First-principles data

Ge<sub>3</sub>S<sub>2</sub>Te<sub>4</sub> (P3m1), pressurized to 2 GPa by r2SCAN+rVV10 → change in volume -5.883 %
BaPt3Cu2 (P6/mmm), -2.4% uniaxial strain along [0001] by DFT-LDA → density of states within about 0.2 eV of the Fermi level 0.559 states/eV per atom, energy relative to the unstrained cell 6.335 meV/atom, uniaxial stress, positive in tension -4.528 GPa
NbB2 (R-3m) by PET-OMat-S (machine-learned potential) → volume 10.0 Å³/atom
Co<sub>2</sub>TaAl (P4/mmm), lattice fixed to that of Ti<sub>2</sub>TaAl by GGA-PBEsol → net magnetic moment 0.46 μB/atom; vs measured: unstrained Co2TaAl (Fm-3m): saturation moment per atom = 0.375 μB